First-principles data

[MACE-MPA-0 (machine-learned potential)] La3SnO2 (space group I4/mmm): volume = 23.6 Å^3/atom
[PET-OMat-S (machine-learned potential)] GaAl2Bi3 (space group P3m1): volume = 33.7 Å^3/atom
[r²SCAN] Mn3Si (space group Pm-3n), at 4 GPa (remark: doubtful): volume = 11.1 Å^3/atom [measured: Mn3Si (Fm-3m) at ambient pressure: volume 11.67 Å³/atom (diffraction)]
[LDA] Ta2WCo9 (space group R3m): volume = 11.1 Å^3/atom
[r2SCAN+D3(BJ)] alpha-As2Te3 (space group C2/m), +2% uniaxial strain along [001]: volume = 29.4 Å^3/atom [measured: unstrained As2Te3 (C2/m): volume 28.35 Å³/atom (300 K, diffraction)]
[r²SCAN] FeAu5 (space group C2/m): volume = 16.9 Å^3/atom
[r2SCAN+D3(BJ)+SOC] C2H3AuClN (space group P21/m), under 1.5 GPa: volume = 12.5 Å^3/atom
[rVV10] C14H14N4Se6 (space group P-1): volume = 11.5 Å^3/atom
[GGA-PBEsol] Sc3GaAlSb5 (space group Imm2): volume = 32.5 Å^3/atom
[GGA-PBEsol] Ag12NiIn3 (space group P4/mmm), under uniaxial strain of +1.2% in the [001] direction: volume = 17.1 Å^3/atom
[r2SCAN+rVV10] BaPtO3 (space group P63/mmc): volume = 15.1 Å^3/atom
[GGA-PBEsol] CdGePAs (space group Cc): volume = 23.5 Å^3/atom